First-principles data

According to DFT-PBEsol, CrAsSe [P213, #198] has a volume of 18.2 Å³/atom.
According to SevenNet-0 (machine-learned potential), BaSrSnO4 [Cmcm] has a volume of 16.3 Å³/atom.
At the DFT-r2SCAN level, Pt2AuZn7 [P3m1, #156] shows a volume of 16.3 Å³/atom.
At the DFT-r2SCAN level, MgSn4Te5 [R-3m, #166] shows a volume of 31.3 Å³/atom.
At the DFT-PBEsol level, CdHg2STe2 [Cmc21] shows a volume of 30.9 Å³/atom.
According to DFT-r2SCAN, Ag2HgBr4 [I-42m, #121] has a volume of 32.1 Å³/atom.
When CrPt3 (Pm-3m) is measured, the volume is 14.52 Å³/atom (diffraction). At the DFT-PBEsol level, CrPt3 [P63/mmc, #194] shows a volume of 14.4 Å³/atom.
At the DFT-PBEsol level, LaZnGa3 [I-4m2, #119] (remark: doubtful: it relaxed to a cell whose proportions differ from the given one's by over 8%) shows a volume of 19.2 Å³/atom.